Computed values

When LiC (Immm, #71) (+0.8% (001) biaxial strain) is calculated with DFT (PBEsol), the aggregate compressional wave velocity V_P is 7.701 km s⁻¹, the speed of sound (shear waves, polycrystal) is 4.632 km s⁻¹ and the Debye temperature from elastic constants is 675.0 K. When InBPSb (P3m1, #156) is calculated with LAK, the directionally averaged hole effective mass (harmonic mean) is 0.182 m₀. We ran r2SCAN meta-GGA on Au (gold) (at 4 gigapascals) and found that its electronic DOS in a window of about ±0.2 eV centered on the Fermi energy is 0.266 states/eV per atom, its avg. Fermi velocity v_F is 14.32 10⁵ m/s, its orientationally averaged unscreened plasma frequency is 9.250 eV and its ⟨ρλ⟩ (orientational average) is 8.377 10⁻¹⁶ Ω m². When Au (Fm-3m) at ambient pressure is measured, the plasma energy is 8.6 eV (Drude model). When ordered Na₀.₅Li₀.₅Cl (P4/mmm, #123) is calculated with r2SCAN meta-GGA, the formation energy referenced to the Fm-3m phases of NaCl and LiCl is 34.67 meV atom⁻¹. When WC-type molybdenum monocarbide (at 15 gigapascals) is calculated with DFT (PBEsol), the unit cell dimension a is 2.852 Å, the c-axis lattice parameter is 2.778 Å, the density is 9.163 g/cc, the average distance from each atom to its closest neighbor is 2.154 Å, the minimum first-shell distance around C is 2.154 Å and the distance from carbon to the furthest atom in its first coordination sphere is 2.154 Å. As measured, MoC (γ, hexagonal, P-6m2) at ambient pressure has a = 2.901 Å and a density of 8.65 g/cm³. When rock salt sodium fluoride is calculated with DFT (PBEsol), the cell volume per atom is 12 A^3/atom. When NaF (Fm-3m) is measured, the volume is 12.49 Å³/atom (341 K, diffraction). We ran PET-OMAD-S (machine-learned potential) on Co₂HfSi₂ (I4/mmm, #139) and found that its C44 is 111.3 GPa, its ν (Hill average) is 0.268, its aggregate compressional wave velocity V_P is 6.020 km s⁻¹, its speed of sound (shear waves, polycrystal) is 3.388 km s⁻¹ and its Debye temperature from elastic constants is 477.6 K. We ran SevenNet-0 (machine-learned potential) on rock salt strontium sulphide (Fm-3m, #225) (-0.75% (001) biaxial strain) and found that its cell volume per atom is 28 A^3/atom. In experiments on unstrained SrS (Fm-3m), the volume is 27.27 Å³/atom (diffraction). We ran r2SCAN meta-GGA on cristobalite-type boron phosphate (I-4, #82) (+2% (100) biaxial strain) (remark: doubtful) and found that its minimum first-shell distance around P is 1.529 Å and its distance from phosphorus to the furthest atom in its first coordination sphere is 1.531 Å. When zinc blende aluminium phosphide (+1% (001) biaxial strain) is calculated with HSE06 hybrid DFT, the computed bandgap is 2.2 eV. In experiments on unstrained AlP (F-43m), the band gap is 2.5 eV. When fluorite-type strontium chloride (Fm-3m, #225) is calculated with PBE+D3(BJ), the ν (Hill average) is 0.327, the aggregate compressional wave velocity V_P is 4.236 km s⁻¹, the speed of sound (shear waves, polycrystal) is 2.149 km s⁻¹ and the Debye temperature from elastic constants is 236.2 K. Experiment gives it a Poisson's ratio of 0.292, a longitudinal speed of sound of 4.307 km/s (fluorite, 300 K, Hill average from single-crystal constants, resonance), a transverse speed of sound of 2.25 km/s (195 K, orientational average) and a Debye temperature of 236.7 K (fluorite, single crystal, 298 K, from elastic constants, isotropic Hill average from single-crystal elastic constants, Brillouin scattering). We ran HSE06@PBE on Cs₂PdC₂ (P-3m1, #164) and found that its computed minimum direct energy gap is 2.754 eV. We ran DFT (PBEsol) on tetragonal platinum monosulfide (uniaxial [001] strain of -0.5%) and found that its speed of sound (shear waves, polycrystal) is 1.798 km s⁻¹ and its Debye temperature from elastic constants is 230.0 K. We ran PBE+D4 on wurtzite CdS (P63mc) (at 2 GPa) and found that its computed bandgap is 1.3 eV. Experiment gives CdS (P63mc) at ambient pressure a band gap of 2.42 eV. When Ba₂ZnTeO₆ (Fm-3m, #225) is calculated with mBJ, the computed bandgap is 2.8 eV. When Ba2ZnTeO6 (12-layer polytype, R-3m) is measured, the band gap is 3.52 eV (powder, UV-visible absorption). We ran bond-order (force field) on zinc-blende CdTe (F-43m) (+1% biaxial strain in the (001) plane) and found that its elastic strain energy is 1.007 meV atom⁻¹ and its half-trace of the in-plane stress tensor (compression negative) is 0.470 GPa.